Computed values

BLYP predicts that ordered Hf0.25Zr0.75CoPtIn (space group P-43m, no. 215) has a DOS near E_F (about ±0.4 eV) of 0.692 states/eV per atom, a spin polarization ratio near the Fermi energy of -19.18 % and a maximum local spin moment of 1.203 μB.

HSE06 gives ZrNiSi3 (space group Cmmm) a DOS near E_F (about ±0.2 eV) of 0.155 states/eV per atom.

HSE06 gives Mg2GeO4 (space group Fd-3m) a formation enthalpy of -2.47 eV atom⁻¹.

SevenNet-0 (machine-learned potential) predicts that Li2Al2SiS6 (space group Cc) has a shear modulus (VRH average) of 15.53 GPa, a Hill Young's modulus E_H of 39.01 GPa, a ν (Hill average) of 0.256, a longitudinal wave speed c_L in a polycrystal of 4.825 km/s, a speed of sound (shear waves, polycrystal) of 2.763 km/s and a Debye temperature Θ_D from the average sound velocity of 329.2 K.

PET-OMat-S (machine-learned potential) gives MnCoCu2Te4 (space group P-42m, no. 111) a compression modulus of 20 GPa.

LAK predicts that Mg2VO3 (space group Immm, no. 71) has a maximum local spin moment of 2.539 μB.

rigid-ion Morse (force field) predicts that K2NiF4-type Ca2GeO4 (space group I4/mmm) (+0.5% uniaxial strain along [110]) has a V/N of 11.8 A^3/atom. As measured, unstrained Ca2GeO4 (Pnma) has a volume of 14.46 Å³/atom (295 K, diffraction).

AM05 predicts that FePt4Ni2Pd (space group Pm, no. 6) (remark: doubtful: it includes the strain energy of another functional's geometry) has a formation enthalpy of -0.08 eV atom⁻¹.

QSGW gives CsMg3ZnPAs2 (space group Pmm2, no. 25) (-1.5% biaxial strain in the (010) plane) a calculated band-gap energy of 1.95 eV.

revPBE0 predicts that KAcCl4 (space group Fd-3m, no. 227) (remark: doubtful: it includes the strain energy of another functional's geometry) has an E − E(P4/mmm ordering) of 34.48 meV/atom.

r2SCAN predicts that ScCuOSe (space group R-3m) has a V/N of 14.9 A^3/atom.

LDA predicts that gamma-zirconium monohydride (space group P4_2/mmc, no. 131) (+0.8% biaxial strain in the (001) plane) (remark: doubtful) has a DOS near E_F (about ±0.2 eV) of 0.553 states/eV per atom and an average band velocity magnitude at E_F of 3.226 10⁵ m/s.

AM05 gives ordered Si0.5Ge0.5 (space group I-4m2, no. 119) a DOS near E_F (about ±0.2 eV) of 0.353 states/eV per atom and an average band velocity magnitude at E_F of 13.36 10⁵ m/s.

PBEsol predicts that InSeO3H (space group P-1, no. 2) has a formation enthalpy of -0.80 eV atom⁻¹.

PBEsol gives ordered Mo0.5W0.5Ru3Ge4 (space group R3, no. 146) a formation enthalpy of -0.24 eV atom⁻¹.

HSE06 predicts that cesium manganese triiodide (space group Pm-3m, no. 221) has a calculated band-gap energy of 2.41 eV.

rVV10 predicts that InB2N3 (space group P63/m) (at 2 GPa) has an effective mass of electrons of 0.29 m0.

CAM-B3LYP predicts that In6WO12 (space group R-3, no. 148) has a calculated smallest direct gap of 6.832 eV.

HSE12s gives CeAgCd (space group P-62m, no. 189) (on the lattice of CeCuCd) a calculated band-gap energy of 0.00 eV.

MACE-MPA-0 (machine-learned potential) predicts that BaGe5 (space group P6/mmm) has a formation enthalpy of -0.16 eV atom⁻¹.

HSE06 predicts that chalcopyrite magnesium germanium diarsenide has a calculated smallest direct gap of 1.492 eV.

PBEsol gives TaMnIr2 (space group Pmmm, no. 47) (at 2 GPa) (remark: not the ground state) a cell length a of 3.749 angstrom, a lattice parameter b of 3.865 angstrom, a unit cell dimension c of 3.880 angstrom, a density of 18.32 g/cc, a mean nearest-neighbor separation of 2.692 angstrom and a shortest bond length from Mn to its first coordination sphere of 2.692 angstrom.

optB88-vdW gives TaNi (space group Pm-3m, no. 221) (on the lattice of TaCu) a DOS near E_F (about ±0.2 eV) of 1.441 states/eV per atom and a maximum local spin moment of 0.000 μB.

LDA predicts that ZrRuMnAl (space group F-43m, no. 216) has a net magnetic moment μ of 0.47 Bohr magnetons per atom.